Compound & Space group & Case & Functional & Remark & Result & lab value \\
\hline
rock-salt BaO & - & Ba vacancy diffusion, doubly negative & HSE & not checked against measurements & hopping barrier ΔE$_m$ for the shortest site-to-site jump (3.92 Å) 1.16 eV & - \\
Na2MgPb & P63/mmc & (10-11) surface, ending in Na over NaMg & r²SCAN & - & half the trace of the surface stress tensor (tensile positive) 0.3 N/m & - \\
W$_2$BaO$_6$ & C2/m & (1 1 $\bar{1}$) surface plane, terminated by 2 O over W, from the bulk band edges & r2SCAN+U & - & ionization potential (IP) 5.25 eV & - \\
Ba4AgAuO6 & Cmcm & O vacancy, site 8f at 0 0.27 0.61 & r2SCAN with HSE06 band edges & further charges may be stable & number of unpaired electrons in the +1 charge state 1; number of unpaired electrons in the 0 charge state 0.00 & - \\
α-SnSe & Pnma & Li on Sn's site, in the growth that favours it most & r2SCAN+rVV10 with HSE06 band edges & - & formation energy ΔE$_f$ with the Fermi level at the center of the bandgap 0.34 eV & - \\
RuBi$_2$O$_6$ & C2/m & (2 0 $\bar{1}$) surface plane, terminated by O over O, O and RuO & r²SCAN & - & local magnetic moment of the topmost Ru atoms 0.27 μB & - \\
CrPd$_2$Te$_6$ & C2/m & - & r2SCAN+rVV10 & - & exfoliation energy per unit area 24.9 meV Å⁻²; E$_{exfol}$/atom 111 meV/atom; interlayer binding energy for an energetically more favourable stacking 31.1 meV Å⁻²; monolayer DOS at E$_F$ 0.19 per eV per atom; single-layer work function Φ 5.06 eV & - \\
ZnSr$_2$P$_2$ & Cmc2$_1$ & Sr monovacancy, Wyckoff site 4a, x = 0, y = 0.03, z = 0 & r2SCAN+rVV10 with HSE06 band edges & - & no-phonon line energy for electron trapping by the defect in charge state +2 0.92 eV; lattice relaxation energy for electron capture by the +2 charge state 0.27 eV; average phonon energy for electron capture in charge state +2 22 meV; lower bound to the Huang-Rhys S factor for electron capture at a centre in charge state +2 12.1; classical nonradiative multiphonon (NMP) barrier for electron capture in charge state +2 0.40 eV; photoluminescence peak energy for radiative recombination of a conduction-band electron with the defect in charge state +2 0.66 eV & - \\
GaS & P$\bar{6}$m2 & - & r2SCAN+rVV10 with HSE06 band edges & - & p-type doping limit above the VBM -0.10 eV; n-type pinning energy below the conduction band minimum -0.28 eV & - \\
HfTiO4 & I41/a & interstitial O & r2SCAN with HSE06 band edges & further charges may be stable & 0–0 transition energy for hole capture starting from charge state -1 2.58 eV; relaxation energy for hole capture in charge state -1 1.97 eV & - \\
C-type Sc$_2$O$_3$ & - & interstitial Ta & DD-RSH-CAM & - & photoluminescence linewidth at 300 K for recombination of a conduction-band electron with the defect in charge state +5 0.73 eV & - \\
CaAl2Si2-type Mg$_2$BaAs$_2$ & P$\bar{3}$m1 & substitutional Se on the As site & r2SCAN+rVV10 with HSE06 band edges & - & (1+/0) level relative to the valence band maximum 1.64 eV; (1+/0) level's depth below the conduction band minimum 0.03 eV & - \\
PtS2 & R-3m & F on S's site & DD-RSH-CAM & - & (1+/0) level relative to the valence band maximum 0.91 eV; (1+/0) level's depth below the conduction band minimum 0.81 eV; (0/1-) level relative to the valence band maximum 1.59 eV; (0/1-) level's depth below the conduction band minimum 0.13 eV; (1-/2-) level relative to the valence band maximum 1.64 eV; (1-/2-) level's depth below the conduction band minimum 0.08 eV & - \\
Ti$_4$GeN$_2$ & Cmcm & - & r²SCAN & - & V/N 12.3 Å³ per atom & - \\
CsCl-type CdLa & Pm$\bar{3}$m & (1 1 0) surface plane, terminated by CdLa over CdLa & r²SCAN & - & work function 3.15 eV & - \\
FeSe2 & Pa-3 & Br on Se's site & r2SCAN with HSE06 band edges & - & number of unpaired electrons in the +1 charge state 0.00; number of unpaired electrons in the 0 charge state 1 & - \\
1:2 ordered perovskite Nb$_2$MgBa$_3$O$_9$ & - & Nb monovacancy & r2SCAN with HSE06 band edges & - & number of unpaired electrons in the +3 charge state 2; number of unpaired electrons in the +1 charge state 0.00; number of unpaired electrons in the 0 charge state 1; number of unpaired electrons in the -1 charge state 0.00; number of unpaired electrons in the -5 charge state 0.00 & - \\
Fe$_2$Cu$_2$Ge$_4$O$_{13}$ & P2$_1$/m & (1 0 0) surface plane, terminated by O over a half-occupied layer of Ge, 2 O, a half-occupied layer of Ge, a half-occupied layer of Ge and Ge & r2SCAN+U & - & surface energy per unit area 0.71 J m⁻² & - \\
HfS$_3$ & Cmcm & substitutional Cl on the S site, Wyckoff position 4c at (0, 0.72, 0.25) & HSE & - & (1+/1-) level relative to the valence band maximum 1.53 eV; (1+/1-) level's depth below the conduction band minimum 0.27 eV & - \\
Zn$_7$Nb$_6$ & R$\bar{3}$m & neutral Nb monovacancy, 6c position, (x, y, z) = (0, 0, 0.35), niobium-rich environment & r²SCAN & - & formation enthalpy 2.74 eV & - \\
CdNaAs & Pnma & As monovacancy & HSE & - & (1+/0) level relative to the valence band maximum 0.23 eV; (1+/0) level's depth below the conduction band minimum 0.00 eV & - \\
Cu$_3$NiMg$_2$ & R$\bar{3}$m & (10$\bar{1}$1) surface plane, terminated by a half-occupied layer of Cu over Mg & r²SCAN & - & surface energy per unit area 1.53 J m⁻² & - \\
marcasite-type RuAs$_2$ & Pnnm & - & r²SCAN & - & V/N 16.9 Å³ per atom & volume = 16.61 Å³/atom (diffraction) \\
Sb$_2$TeSe$_2$ & R3m & Te monovacancy, optimal growth conditions for forming the defect & r2SCAN+rVV10 with HSE06 band edges & further charges may be stable & formation energy ΔE$_f$ with the Fermi level at the center of the bandgap 1.25 eV & - \\